When hexagonal potassium bismuthide [P63/mmc, hexagonal] is calculated with PET-OMAD-S+D3(BJ) (machine-learned potential), the minimum optical phonon frequency ω_min at the Γ point (imaginary modes negative) is 28.61 cm⁻¹.
We ran MACE-MPA-0 (machine-learned potential) on Mo4Ru3Nb2 [P-3m1, trigonal] and found that its minimum optical phonon frequency ω_min at the Γ point (imaginary modes negative) is 77.25 cm⁻¹.
When NaRhAs [P213] (on the lattice of SrRhAs) is calculated with r2SCAN meta-GGA, the avg. NN distance rNN is 2.583 Å and the ⟨d⟩ from the Na site to its 8 NNs is 3.346 Å.
When tantalum (Ta) [Fd-3m, cubic] is calculated with DFT (PBEsol), the calculated bandgap is 0.00 eV. Experimentally, Ta (Im-3m) has a band gap of 0 eV (a metal, no gap).
When CsZn2I5 [C2] is calculated with HSE06 hybrid DFT (remark: doubtful), the direction-averaged hole mass mh (harmonic mean) is 1.195 mₑ.
When Pt3Ni2GeSi4 [Amm2] is calculated with DFT-LDA (remark: doubtful: it includes the strain energy of another functional's geometry), the formation energy per atom is -0.35 eV/atom.
When dibarium trisilicate (Ba2Si3O8) [P21, monoclinic] (-0.75% biaxial strain in the (001) plane) is calculated with r2SCAN meta-GGA (remark: without LO-TO splitting), the highest phonon wavenumber at q = 0 (without LO–TO splitting) is 1165 cm⁻¹.
When NbTiGe2Si2 [C2, monoclinic] (-1.6% uniaxial strain along [010]) is calculated with DFT (PBEsol), the near-Fermi-level density of states (DOS, window half-width ≈ 0.2 eV) is 0.276 states/eV per atom, the E(ε) − E(0) is 3.754 meV/atom and the applied uniaxial stress (σ > 0 for tension) is -4.861 GPa.
We ran r2SCAN meta-GGA on lithium arsenate (Li3AsO4) [P-43n, cubic] (-3% biaxial strain in the (001) plane) and found that its direction-averaged hole mass mh (harmonic mean) is 1.702 mₑ, its 50th-percentile optical transition energy is 11.04 eV, its E(ε) − E(0) is 10.72 meV/atom and its mean in-plane stress (negative in compression) is -5.390 GPa.
When TaI3Br [C2/m, monoclinic] is calculated with r²SCAN+D3(BJ), the calculated bandgap is 0.57 eV.
We ran vdW-DF-cx on NiCo2Mo3 [P-6m2, hexagonal] (on the lattice of Mo3Ru2Ni) and found that its near-Fermi-level density of states (DOS, window half-width ≈ 0.2 eV) is 1.141 states/eV per atom, its spin polarization near the Fermi level is -9.78 % and its maximum spin magnetic moment on a single atom is 0.686 μB.
When Au2Ni6La4SiGe7 [I-42m, tetragonal] is calculated with DFT (PBEsol), the volume is 17.3 Å^3/atom.
We ran DFT (PBEsol) on FeCoPd4Cu10 [C2/m] and found that its near-Fermi-level density of states (DOS, window half-width ≈ 0.4 eV) is 0.676 states/eV per atom, its spin polarization near the Fermi level is -40.30 % and its maximum spin magnetic moment on a single atom is 2.739 μB.
When B7AlAs2Sb6 [Pm, monoclinic] is calculated with DFT (PBEsol), the formation energy per atom is 0.36 eV/atom.
When ordered Si0.5Ge0.4Sn0.1 [Imm2, orthorhombic] is calculated with HSE06 hybrid DFT, the calculated bandgap is 0.61 eV.
When BeHgMgS3 [P3m1, trigonal] is calculated with DFT-LDA, the calculated bandgap is 1.28 eV.
We ran HSE06 hybrid DFT on Al7P4Sb3 [R3, rhombohedral] (-3% biaxial strain in the (11-20) plane, other dimensions held) and found that its effective mass of electrons is 0.30 mₑ.
We ran HSE06 hybrid DFT on Zn6AuCuIr4 [C2/m, monoclinic] (Immm order) and found that its near-Fermi-level density of states (DOS, window half-width ≈ 0.4 eV) is 0.175 states/eV per atom.
When Hf3Ba4O10 [I4/mmm, tetragonal] (-2% uniaxial strain along [001]) is calculated with DFT (PBEsol), the effective mass of electrons is 0.48 mₑ.
When Cd2GaFe3 [P4/mmm, tetragonal] is calculated with PBEsol+DMFT, the largest paramagnetic-state d-shell local moment at long times is 2.300 μB and the largest equal-time local magnetic moment of any d shell is 2.548 μB.
We ran r2SCAN meta-GGA on CsNaCd2P2 [P4mm] and found that its direction-averaged hole mass mh (harmonic mean) is 0.518 mₑ.
We ran GW (G₀W₀@r²SCAN) on AgNCO [R3m] and found that its calculated bandgap is 3.94 eV.
When MnZn12 [Im-3] is calculated with DFT (PBEsol), the volume is 14.4 Å^3/atom.
When C10F4N4S4 [P21/c, monoclinic] is calculated with HSE06+D3(BJ), the effective mass of electrons is 4.63 mₑ.
When Y2Si2O7 [Fd-3m] (-1% uniaxial strain along [110]) is calculated with mTASK (remark: doubtful), the direction-averaged hole mass mh (harmonic mean) is 1.566 mₑ.
When manganese tetraboride (MnB4) [Immm, orthorhombic] (+2.4% biaxial strain in the (100) plane) is calculated with DFT (PBEsol), the volume is 7.5 Å^3/atom. Experiment gives unstrained MnB4 (C2/m) a volume of 7.33 Å³/atom (diffraction).
We ran HSE06 hybrid DFT on lead carbonate (PbCO3) [Pmmn, orthorhombic] (at 2 GPa) (remark: doubtful) and found that its direction-averaged hole mass mh (harmonic mean) is 2.575 mₑ.
When CoWTi4 [Cmmm, orthorhombic] is calculated with EAM (force field) (remark: without LO-TO splitting), the highest phonon wavenumber at q = 0 (without LO–TO splitting) is 293 cm⁻¹.
We ran DFT (PBEsol) on GaPt2PdSc4 [R-3m, rhombohedral] and found that its calculated bandgap is 0.00 eV.
When C14H24Pb2 [C2/m, monoclinic] is calculated with PET-MAD-S 1.6+D3(BJ) (machine-learned potential), the formation energy per atom is 0.08 eV/atom.
When ordered Hf0.5Zr0.5 [P-6m2, hexagonal] (+1% biaxial strain in the (0001) plane) is calculated with rSCAN, the volume is 23.1 Å^3/atom.
When Mo2W2S5Te3 [P3m1, trigonal] is calculated with r²SCAN+D3(BJ), the volume is 20.4 Å^3/atom.